Simulation summary

orthorhombic Y2S2Se (space group No. 71); HSE06 hybrid DFT (remark: doubtful); hole conductivity effective mass (directional harmonic mean): 0.652 mₑ
Cs2ZrClBr5 (space group I4mm); DFT (PBEsol); E_f: -1.89 eV/atom
TiSn3Se8, sheet, uniaxial strain of -0.75% in the sheet plane, transverse to the shortest primitive vector; HSE06 hybrid DFT; E_vac − E_VBM: 6.26 eV
trigonal Ca2YS3 (space group No. 164); r2SCAN meta-GGA; a: 3.961 Å; c lattice constant: 9.812 Å; density: 3.303 g/cm3; mean NN distance: 2.801 Å
Cs2AuAs (space group Cmcm); r2SCAN meta-GGA; average electron effective mass: 0.42 mₑ
double perovskite Cs2NaInCl6; DFT (PBEsol); calculated lowest direct bandgap: 3.089 eV; vs measured: optical gap 4.9 eV (powder, UV-vis absorption)
cubic PbSrAsSbO6 (space group No. 216); HSE06 hybrid DFT; mean atomic volume: 13.3 Å³/atom
cubic TiVO3 (space group No. 221); PET-OMat-S (machine-learned potential) (remark: not the ground state); second-order elastic constant C44: 64.00 GPa; ν (Hill average): 0.387; longitudinal wave velocity of the polycrystalline aggregate: 7.701 km s⁻¹; transverse elastic wave velocity in the polycrystal: 3.302 km s⁻¹; Debye temperature (elastic): 498.7 K
rhombohedral Sr2AgO2I (space group No. 166); GW (G0W0@r2SCAN); calculated energy band gap: 4.27 eV
tetragonal ordered PbSe0.5Te0.5 (space group No. 123); HSE12; calculated energy band gap: 0.68 eV; vs measured: PbSe0.5Te0.5 (alloy, Fm-3m): band gap 0.3 eV (300 K, optical gap)
hexagonal Hf2Rh2GaAl (space group No. 187); DFT (PBEsol); calculated energy band gap: 0.00 eV
monoclinic CoRh2Se4 (space group No. 12), +5.4% shear, axes [001] and [010]; HSE06 hybrid DFT; maximum local spin moment: 1.377 μB